According to DFT (r2SCAN), Zn substituting for Ga (site 2 of 3) in In3Ga3AlAs7 [Cm] (1 in 9) has a lattice constant a of 18.10 Å, a b lattice parameter of 4.124 Å, a length of lattice vector c of 10.13 Å, an average distance from the impurity site to the 4 nearest atoms of 2.463 Å and an atomic volume change ΔΩ/Ω0 of -0.190 %.
At the DFT-PBEsol level, RbCl2F [Cm] shows a lattice constant a of 8.349 Å, a b lattice parameter of 4.612 Å and a length of lattice vector c of 6.714 Å.
At the DFT (r2SCAN) level, a scandium-on-magnesium substitution in cubic MgO2 (1 in 16) shows a lattice constant a of 4.857 Å, an average distance from the impurity site to the 6 nearest atoms of 2.112 Å and an atomic volume change ΔΩ/Ω0 of 1.395 %.
At the DFT (r2SCAN) level, Ni2ScB2C [I4/mmm, tetragonal] shows a lattice constant a of 3.362 Å, a length of lattice vector c of 10.61 Å, a volumetric mass density of 5.425 g/cm3, an average distance from each atom to its closest neighbor of 1.820 Å and a minimum nearest-neighbour distance of 1.480 Å. When Ni2ScB2C (I4/mmm) is measured, a = 3.37, c = 10.703 Å (powder).
At the DFT-PBEsol level, Rh5Ru7 [P-6m2, hexagonal] shows a lattice constant a of 2.693 Å and a length of lattice vector c of 25.61 Å.
At the DFT-PBEsol level, a vanadium-on-gold substitution in CuAu I (1 in 16) shows a lattice constant a of 2.812 Å, a length of lattice vector c of 3.575 Å, an average distance from the impurity site to the 12 nearest atoms of 2.689 Å and an atomic volume change ΔΩ/Ω0 of -0.459 %.
According to DFT (r2SCAN), BaV2P2 [I4/mmm] has a lattice constant a of 3.815 Å and a length of lattice vector c of 13.57 Å.
At the DFT (r2SCAN) level, a nitrogen-on-carbon substitution (site 3 of 7) in TiNb2Hf4C7 [Imm2, orthorhombic] (1 in 14) shows a lattice constant a of 3.219 Å, a b lattice parameter of 4.543 Å, a length of lattice vector c of 22.51 Å, an average distance from the impurity site to the 6 nearest atoms of 2.286 Å and an atomic volume change ΔΩ/Ω0 of -0.407 %.